Simulation summary

Task: estimate the PET-MAD (a learned potential that was trained on r²SCAN), at its own relaxed structure and not DFT's result for beta-Ge3N4 (P63/m, #176).
Answer: average volume per atom 12.3 Å3/atom

Task: estimate the LAK result for α-BeCl2 (Ibam, #72).
Answer: average volume per atom 21.8 Å3/atom
In the lab, it shows a volume of 22.58 Å³/atom (diffraction).

Q: What does HSE06+D3 give for chalcopyrite AgGaSe2?
A: The unit-cell parameter a is 5.946 angstrom and the c is 10.843 angstrom.
In experiments on AgGaSe2 (I-42d), a = 5.973, c = 10.88 Å (diffraction).

Q: What does PBE+D3 give for the strontium niobium oxide Sr5Nb4O15 (P-3c1, #165)?
A: The E_f is -3.01 eV per atom.

Task: estimate the PBE result for AuCu3-type TmIn3.
Answer: unit-cell parameter a 4.623 angstrom
As measured, it has a = 4.561 Å (diffraction).

Q: What does r2SCAN give for tetragonal V5Si3?
A: The energy of cohesion is 5.29 eV per atom.

Task: estimate the revPBE+D3 result for B2 FeAl.
Answer: net magnetization 0.34 μ_B/atom

Q: What does HSEsol give for the barium titanium oxide BaTi5O11 (P21/c, #14) (remark: of the electrons alone, at long wavelengths)?
A: The refractive index is 2.22 and the birefringence Δn is 0.0619.

Task: estimate the HSE06+D3 result for sylvanite (AgAuTe4).
Answer: calculated E_gap 0.00 eV
When it is measured, the band gap is 0 eV (metallic, no gap).

Task: estimate the HSE06 result for KSb (P21/c).
Answer: calculated smallest direct gap 1.21 eV
Experiment gives KSb (P21/c) a band gap of 0.9 eV.

Q: What does vdW-DF2 give for the barium lanthanum indium selenide BaLa2In2Se7 (Pbam, #55)?
A: The average volume per atom is 30.9 Å3/atom.

Task: estimate the HSEsol result for the barium cobalt fluoride BaCoF4 (Cmc21, #36).
Answer: unit-cell parameter a 4.135 angstrom, unit cell dimension b 14.525 angstrom and c 5.827 angstrom
When it is measured, a = 4.21 Å (on the paper's own axes).

Q: What does PBEsol give for the gadolinium silicide GdSi (Pnma, #62)?
A: The E_f is -0.87 eV per atom.

Task: estimate the rVV10 result for KAl3(SO4)2(OH)6 (R-3m, #166).
Answer: calculated E_gap 5.33 eV

Task: estimate the r2SCAN result for calcite-type VBO3.
Answer: unit-cell parameter a 4.620 angstrom and c 14.519 angstrom
Experimentally, it has a = 4.573, c = 14.32 Å (diffraction).

Q: What does PBE+U give for the bismuth molybdenum oxide Bi2Mo2O9 (P21/c, #14)?
A: The calculated E_gap is 2.86 eV.
Experimentally, Bi2Mo2O9 (P21/c) has an optical gap of 2.7 eV (direct transition assumed, diffuse reflectance Tauc plot).